First-principles data

Calculations on Mn4HgGaC2 (P-6m2, #187) (spin polarisation off) with MN15-L yield an electronic density of states near the Fermi level (within about 0.2 eV) of 1.306 states/eV per atom.
Calculations on Ir2SbAsS2 (P21, #4) (+4.5% [100]/[010] shear strain) with DFT-PBEsol yield a ΔE vs. the undeformed cell of 9.432 meV/atom and a shear stress τ of 3.889 GPa.
With DFT-PBEsol, we obtain for MgHg4S5 (P3m1, #156) (P3m1-ordered, unlike-pair fraction 10%) a volume per atom of 25 Å3/atom.
With DFT-PBEsol, we obtain for Mg4La4BiP3O2 (Amm2, #38) a B0 of 83 GPa.
Calculations on C2H6S2 (P212121, #19) with r2SCAN+D3(BJ) yield an effective mass of electrons of 1.46 mₑ.
As measured, unstrained VPd3 (I4/mmm) has a volume of 14.34 Å³/atom (diffraction). Calculations on L12 VPd3 (uniaxial strain ε = +4.5% along [001]) with TPSS yield a volume per atom of 15 Å3/atom.
Calculations on Ru3CuGa4 (R-3m, #166) with DFT-PBEsol yield an electronic density of states near the Fermi level (within about 0.2 eV) of 0.272 states/eV per atom.
Calculations on CrPt7 (I4/mmm, #139) (uniaxial strain ε = +1.5% along [001]) with DFT-PBEsol yield a volume per atom of 15 Å3/atom.
With MS-PBEl, we obtain for Sr3MnN3 (P63/m, #176) an electronic density of states near the Fermi level (within about 0.4 eV) of 0.403 states/eV per atom, a spin polarisation in the vicinity of the Fermi level of 69.98 % and a highest spin magnetic moment among all atomic sites of 1.303 Bohr magnetons.
With OFR2, we obtain for bismuth monotelluride (Fm-3m, #225) (biaxially strained by +1.5% in the (001) plane) an electronic density of states near the Fermi level (within about 0.2 eV) of 0.812 states/eV per atom, an average Fermi velocity of 11.22 10⁵ m/s, a ΔE vs. the undeformed cell of 6.172 meV/atom and a mean in-plane stress σ∥ (positive = tensile) of 1.911 GPa.
Calculations on NiBiNO (P4/nmm) (at 12 GPa) with DFT-r2SCAN yield an electronic density of states near the Fermi level (within about 0.2 eV) of 0.214 states/eV per atom.
Calculations on Pb2HfO4 (I4/mmm, #139) (under 12 GPa pressure) with DFT (LDA) yield a volume per atom of 14 Å3/atom.
Calculations on LaAuZn2Si (Imm2, #44) (uniaxial strain ε = -2.4% along [100]) with DFT-r2SCAN yield a calculated band gap Eg of 0.0 eV.
With rev-vdW-DF2, we obtain for anti-NiAs-type niobium mononitride (uniaxial strain ε = -1.5% along [11-20]) an electronic density of states near the Fermi level (within about 0.2 eV) of 0.198 states/eV per atom and an average Fermi velocity of 4.389 10⁵ m/s.
Calculations on NpCuAsO (P4/nmm, #129) with DFT-r2SCAN yield a volume per atom of 16 Å3/atom.
Calculations on SrLa2Pd9 (R-3m, #166) (under 8 GPa pressure) with DFT-r2SCAN yield a volume per atom of 18 Å3/atom.
Calculations on a two-dimensional structure of PbFI with DFT-r2SCAN yield an effective mass of electrons of 0.31 mₑ.
With optB88-vdW, we obtain for TaMn2P2 (I4/mmm) (on the lattice of ZrMn2P2) an electronic density of states near the Fermi level (within about 0.2 eV) of 0.981 states/eV per atom.
Calculations on PbCd3S4 (Pm) (+2.25% biaxial strain in the (001) plane) with TM (remark: doubtful: it relaxed to a cell whose proportions differ from the given one's by over 8%) yield a volume per atom of 26 Å3/atom.
Calculations on Ti4PtCu3 (Pmm2) with PET-OMat-S (machine-learned potential) yield a formation energy per atom of -0.3 eV per atom.
With LAK, we obtain for W4Ge3Si5 (Cm) a volume per atom of 14 Å3/atom.
Calculations on Zn2Ta3O8 (C2/m, #12) with DFT-r2SCAN yield an electronic density of states near the Fermi level (within about 0.4 eV) of 0.288 states/eV per atom.
With mBJ+SOC, we obtain for PbAt2 (P63mc, #186) an orientationally averaged effective hole mass (harmonic average) of 0.289 mₑ.
With SevenNet-l3i5 (machine-learned potential), we obtain for NbCrPt6 (P4/mmm, #123) a second-order elastic constant C44 of 71.19 GPa, an isotropic Poisson ratio (VRH) of 0.372, a polycrystalline longitudinal sound velocity of 4.090 km/s, a polycrystalline shear wave velocity of 1.846 km/s and an elastic Debye temperature θD of 247.7 K.